With DFT (r2SCAN), we obtain for GdGa2 (space group P6/mmm) (+3% uniaxial strain along [1-100], other dimensions held) a total magnetic moment per atom of 2.43 μB per atom.
Calculations on Nb1 Ni4 Ru2 Si10 W1 (space group No. 5) with OFR2 yield a computed band gap Eg of 0.00 eV.
Calculations on alpha-Bi2O3 (space group No. 14) (-2% uniaxial strain parallel to [100]) with DFT (r2SCAN) yield an atomic volume of 16.6 Å³ per atom. When unstrained Bi2O3 (P21/c) is measured, the volume is 16.47 Å³/atom (diffraction).
Calculations on Cr1 Mg1 Ru2 Zn1 (space group No. 59) (under biaxial strain of +0.75% in the (100) plane) with hybrid DFT (HSE06) yield a mean density of states in a window of roughly ±0.4 eV centred on EF of 0.301 states/eV per atom, a ΔE vs. the undeformed cell of 0.889 meV per atom and a mean in-plane stress σ∥ (positive = tensile) of 1.281 GPa.
With DFT-PBEsol, we obtain for V4 W5 (space group No. 139) an atomic volume of 14.4 Å³ per atom.
Calculations on Al6 Cu3 Pt1 Ru2 (space group No. 123) with PET-OMat-S (machine-learned potential) yield a C44 of 92.63 GPa, a polycrystalline Poisson's ratio ν (Hill average) of 0.301, a longitudinal acoustic velocity (polycrystalline average) of 5.630 km/s, a shear sound speed (polycrystalline) of 3.004 km/s and a Debye temperature ΘD from the average sound velocity of 418.2 K.
Calculations on NO2 (space group P-1) (at 4.5 GPa) with HSE06+D3 yield a unit cell dimension a of 3.760 Å, a lattice parameter b of 3.712 Å, a lattice constant c of 4.859 Å, a mass density of 2.364 g/cc, a nearest-neighbor distance averaged over all atoms of 1.186 Å and a d_min(O–first shell) of 1.186 Å. In the lab, NO2 (solid, Im-3) at ambient pressure shows a density of 1.979 g/cm³ (78 K).
With hybrid DFT (HSE06), we obtain for Cl6 Sn1 Zn1 (space group No. 148) (under biaxial strain of -1.5% in the (0001) plane) a unit cell dimension a of 6.134 Å, a lattice constant c of 17.00 Å, a mass density of 3.567 g/cc, a nearest-neighbor distance averaged over all atoms of 2.455 Å, a d_min(Sn–first shell) of 2.451 Å and a first-shell Sn bond distance (max.) of 2.451 Å.
Calculations on Li4 Nb4 O7 S1 (space group No. 8) (under biaxial strain of +0.75% in the (001) plane) with BEEF-vdW yield a computed direct band gap of 1.520 eV.
With DFT (r2SCAN), we obtain for Bi2 Cl1 In1 S4 (space group No. 12) (remark: doubtful) a hole effective mass mh* harmonically averaged over directions of 0.856 m0.
Calculations on Ag1 As1 Ca1 (space group No. 186) with SevenNet-l3i5 (machine-learned potential) yield a C44 of 25.74 GPa, a polycrystalline Poisson's ratio ν (Hill average) of 0.312, a longitudinal acoustic velocity (polycrystalline average) of 3.939 km/s, a shear sound speed (polycrystalline) of 2.060 km/s and a Debye temperature ΘD from the average sound velocity of 242.7 K. As measured, Ag1 As1 Ca1 (P-62m) has a Debye temperature of 278 K (single crystal, calorimetric, low-temperature Cp/T fit with T^3 and T^5 terms).
With DFT (r2SCAN), we obtain for YV2O6 (space group C2/m) an avg. NN distance at the Y site (6 neighbors) of 2.276 Å.
Calculations on MnFe3Co2Pd4 (space group Pmm2) with PET-OMat-S (machine-learned potential) (remark: without LO-TO splitting) yield a highest-frequency Γ mode without LO–TO splitting of 262 cm^-1.
Calculations on Fe2 Ge1 Ni9 (space group No. 123) with WC yield a total magnetic moment per atom of 0.85 μB per atom.
Calculations on Lu2Ge2O5 (space group P-3m1) (on the lattice of Sc2Ge2O5) with DFT (r2SCAN) yield a reflectivity R(λ = 589 nm) of 22.00 %, a refractive index at 589 nm of 2.717, a k (589 nm) of 0.344, a refractive index at 193 nm of 1.926 and a k (193 nm) of 1.575.
With hybrid DFT (HSE06), we obtain for Ag3CuAl4Te8 (space group P-4) a computed direct band gap of 2.077 eV.
With mBEEF, we obtain for Co1 Ru1 Si1 (space group No. 129) a mean density of states in a window of roughly ±0.2 eV centred on EF of 0.670 states/eV per atom, a spin polarization ratio near the Fermi energy of 39.95 % and a largest atomic spin magnetic moment of 0.629 μB.
Calculations on Ge5 S1 Se5 (space group No. 8) with PET-OMAD-S (machine-learned potential) yield a ΔEf of -0.25 eV/atom.
Calculations on Al3GaP4S12Se4 (space group P1) (+0.5% biaxial strain in the (001) plane) with PET-MAD-S 1.6 (machine-learned potential) yield an atomic volume of 24.1 Å³ per atom.
With DFT (LDA), we obtain for Ta (space group Im-3m) an atomic volume of 17.2 Å³ per atom. As measured, it has a volume of 18.06 Å³/atom (diffraction).
Calculations on Ir1 Ni5 Ta1 Ti1 (space group No. 25) (under biaxial strain of -0.5% in the (010) plane) with DFT-PBEsol (remark: doubtful: the average over energy may be far from the value at the Fermi level itself, and can even change the other way) yield a mean density of states in a window of roughly ±0.2 eV centred on EF of 0.363 states/eV per atom.
With r2SCAN+D3(BJ), we obtain for Ge1 Hf1 Se8 Sn2 (space group No. 2) a ΔEf of -0.59 eV/atom.
With SevenNet-0 (machine-learned potential), we obtain for Ge2 Ni1 (space group No. 12) an atomic volume of 15.4 Å³ per atom.
Calculations on Co1 In1 Mn2 (space group No. 216) with SOGGA (remark: doubtful) yield a mean density of states in a window of roughly ±0.2 eV centred on EF of 0.570 states/eV per atom, a ⟨vF⟩ of 1.748 10⁵ m/s, a spin polarization ratio near the Fermi energy of 13.24 % and a largest atomic spin magnetic moment of 3.108 μB.
Calculations on fergusonite LaNbO4 with PET-MAD-S 1.6+D3(BJ) (machine-learned potential) yield an atomic volume of 13.7 Å³ per atom. When it is measured, the volume is 13.95 Å³/atom (diffraction).
Calculations on HfZr2STe5 (space group Cm) (+1% biaxial strain in the (001) plane, other dimensions held) with rev-vdW-DF2 yield a mean density of states in a window of roughly ±0.2 eV centred on EF of 0.249 states/eV per atom, a ΔE vs. the undeformed cell of 1.112 meV per atom and a mean in-plane stress σ∥ (positive = tensile) of 0.618 GPa.
Calculations on NaSbO3 (space group Cmcm) with DFT-PBEsol yield a lowest Γ-point phonon frequency excluding acoustic modes (imaginary reported as negative) of -104.1 cm^-1.
Calculations on β-tridymite SiO2 (sheared by +1.5% between the [11-20] and [0001] axes) with PBEsol+D3 (remark: doubtful) yield a hole effective mass mh* harmonically averaged over directions of 1.423 m0.
With PET-OMat-S (machine-learned potential), we obtain for Au2CdGeS4 (space group Pmn21) (-0.8% biaxial strain in the (100) plane) a ΔE vs. the undeformed cell of 0.309 meV per atom and a mean in-plane stress σ∥ (positive = tensile) of -0.226 GPa.
With DFT (r2SCAN), we obtain for Cu3 Ni1 Pt2 (space group No. 12) a bulk modulus B0 of 210 GPa.
Calculations on In2 S1 Se2 (space group No. 164) with PBEsol+D3 (remark: doubtful: the gap is so narrow that the bands may be crossed or inverted) yield a computed band gap Eg of 0.14 eV.
With SevenNet-0 (machine-learned potential), we obtain for C2 Sc1 Ta1 (space group No. 59) (-3% [100] uniaxial strain, lateral dimensions fixed) a ΔE vs. the undeformed cell of 13.82 meV per atom and a uniaxial tensile stress (negative in compression) of -12.18 GPa.